DFT results

1. OsBr4 (space group Cmmm), Sb substituting for Os, 1 in 6: SevenNet-l3i5 (machine-learned potential) (remark: doubtful: it includes the strain energy of another functional's geometry) substitutional energy -1.6 eV
2. NbPtS2Te2, two-dimensional structure: rSCAN electronic density of states near the Fermi level (within about 0.4 eV) 0.472 states/eV per atom
3. Hf-Zr-Ga-Bi compound Hf3Zr3GaBi2 (space group P-62m), (10-10) surface, 13.2 Å thick film: hybrid DFT (HSE06) electronic density of states near the Fermi level (within about 0.2 eV) 0.655 states/eV per atom
4. Ag8Hg4Sn4S11ClSe4 (space group Cm): DFT (r2SCAN) calculated energy gap between occupied and unoccupied states 0.000 eV
5. Cs2NiH4 (space group I4/mmm), (100) surface, 9.1 Å film: MACE-MPA-0 (machine-learned potential) surface energy 0.3 J m-2
6. corundum-type Ga2O3, point defect Re_Ga, 1/16 substitution: DFT (r2SCAN) cell length a 5.015 Å, cell length c 13.50 Å, average nearest-neighbor distance at the 6-coordinate dopant site 2.067 Å, relative change in volume per atom 1.666 %
7. VS2N3Br2 (space group P-1), neutral point defect Va_N (site 1 of 3), supercell of 32 atoms: HSE06+D3(BJ) total spin magnetic moment of the cell 1 Bohr magnetons, largest single-site spin moment (m_max) 0.955 Bohr magnetons
8. Ni-Pt-Bi compound NiPtBi2 (space group P-3m1), (11-20) surface, 6.4 Å thick film: DFT (r2SCAN) average nearest-neighbor distance 2.667 Å, separation of the film's two opposite outermost atomic planes 4.324 Å, shortest interatomic contact 2.607 Å
9. ScNi2P2 (scandium nickel phosphide) (space group P-3m1), point defect Ta_Sc, 1/6 substitution: optPBE-vdW (remark: doubtful: it includes the strain energy of another functional's geometry) substitutional energy 1.5 eV
10. BeCdO2 (beryllium cadmium oxide) (space group I-42d), (110) surface, 8.2 Å thick film: hybrid DFT (HSE06) calculated bandgap energy 3.1 eV
11. La3GeS2 (space group P-3m1): PET-OMat-S (machine-learned potential) cell volume per atom 27 Å^3/atom
12. Ca3Ga2Ge4 (space group C2/m), (010) surface, 6.1 Å film: PET-MAD-S 1.6 (machine-learned potential) surface energy 0.9 J m-2
13. L10 CoPt (space group P4/mmm), Pb substituting for Co, 1 in 16: DFT-PBEsol electronic density of states near the Fermi level (within about 0.4 eV) 1.119 states/eV per atom, spin polarisation near the Fermi level -59.11 %, largest single-site spin moment (m_max) 1.921 Bohr magnetons
14. Ti-Cu-Al compound Ti2Cu3Al (space group P63/mmc), neutral point defect Va_Al, supercell of 36 atoms: DFT-PBEsol (remark: doubtful) total spin magnetic moment of the cell 15.64 Bohr magnetons
15. Al6P5Sb (space group C2): hybrid DFT (HSE06) E_form -0.6 eV atom⁻¹
16. Y2N (yttrium nitride) (space group R-3m), (10-11) surface, 8.9 Å thick film: MS0 workfunction 3.1 eV
17. Y2ZnMnO6 (space group C2/m), V substituting for Mn, 1 in 4: hybrid DFT (HSE06) substitutional energy -2.5 eV
18. Mn-Fe-Ni compound Mn5FeNi4 (space group P4/m): DFT-PBEsol electronic density of states near the Fermi level (within about 0.4 eV) 0.924 states/eV per atom, spin polarisation near the Fermi level 1.72 %, largest single-site spin moment (m_max) 3.428 Bohr magnetons
19. CaGe2O5 (space group P-1): DFT (r2SCAN) cell volume per atom 11 Å^3/atom; vs measured: volume = 11.35 Å³/atom (diffraction)
20. TlHF2 (space group I4/mcm), (100) surface, 8.8 Å thick film: hybrid DFT (HSE06) conduction band minimum below the vacuum level 2.7 eV
21. Ag2CdSiSeTe3 (space group Cm), (010) surface, 17.5 Å thick film: HISS+SOC valence band maximum below the vacuum level 5.8 eV
22. Fe-Co compound Fe3Co5 (space group P4mm): r2SCAN+rVV10 electronic density of states near the Fermi level (within about 0.4 eV) 0.662 states/eV per atom, spin polarisation near the Fermi level -59.78 %, largest single-site spin moment (m_max) 3.028 Bohr magnetons
23. Ti-Ta-Sn compound TiTaSn, film, in (001) orientation,, around 7 angstroms thick, outermost tin swapped out for lead: optB86b-vdW workfunction 4.1 eV
24. ordered Ba1.5Ca0.5Mg (space group P4/mmm), neutral point defect Va_Ba (8-fold site), supercell of 24 atoms: r2SCAN+SOC electronic density of states near the Fermi level (within about 0.4 eV) 1.167 states/eV per atom